According to r2SCAN, N$_{2}$TiZn [Pmc2$_{1}$, orthorhombic] has a cell volume per atom of 11.9 A^3/atom.
At the LDA level, F$_{2}$N$_{8}$Y$_{6}$Zr$_{3}$ [R-3m, rhombohedral] shows a cell volume per atom of 12.9 A^3/atom.
At the r2SCAN level, Al$_{2}$Cu$_{2}$HgTe$_{8}$Zn$_{3}$ [C2, monoclinic] shows a cell volume per atom of 28.8 A^3/atom.
At the r2SCAN level, LiRhZn$_{2}$ [Fm-3m, cubic] shows a cell volume per atom of 13.2 A^3/atom.
According to r2SCAN, AlIrZr [Pnma, orthorhombic] has a cell volume per atom of 17.3 A^3/atom.
At the r2SCAN level, enargite-type Cu$_{3}$PS$_{4}$ shows a cell volume per atom of 17.1 A^3/atom. Measurements on it find a volume of 17.52 Å³/atom (diffraction).
At the r²SCAN+rVV10 level, TaW [Cmmm, orthorhombic] shows a cell volume per atom of 16.6 A^3/atom.
According to r2SCAN, AlGa$_{2}$O$_{6}$Sc [Pna2$_{1}$, orthorhombic] has a cell volume per atom of 10.5 A^3/atom.
According to r2SCAN, K$_{2}$N$_{5}$O$_{4}$Zr$_{6}$ [C2/m, monoclinic] has a cell volume per atom of 14.6 A^3/atom.
According to r2SCAN, CeSi$_{2}$ [I4$_{1}$/amd, tetragonal] (spin-unpolarized) has a cell volume per atom of 19.8 A^3/atom.
At the r2SCAN level, ScZrFeAl3 [R3m] shows a cell volume per atom of 17.0 A^3/atom.
At the r²SCAN+D4 level, Ga$_{6}$Te$_{8}$Th [P6$_{3}$/mmc, hexagonal] shows a cell volume per atom of 32.0 A^3/atom.
At the r²SCAN+U level, Mg3NiO4 [P4/m] shows a cell volume per atom of 13.9 A^3/atom.
At the r²SCAN+U+rVV10 level, Cl$_{8}$Co$_{12}$Hg$_{2}$O$_{41}$Si$_{16}$ [Cm, monoclinic] shows a cell volume per atom of 17.4 A^3/atom.
According to r2SCAN, Li$_{6}$MgTe$_{4}$ [Cmcm, orthorhombic] has a cell volume per atom of 25.4 A^3/atom.
At the r2SCAN level, ThMn12-type Fe11TiDy [No. 44] shows a cell volume per atom of 13.4 A^3/atom.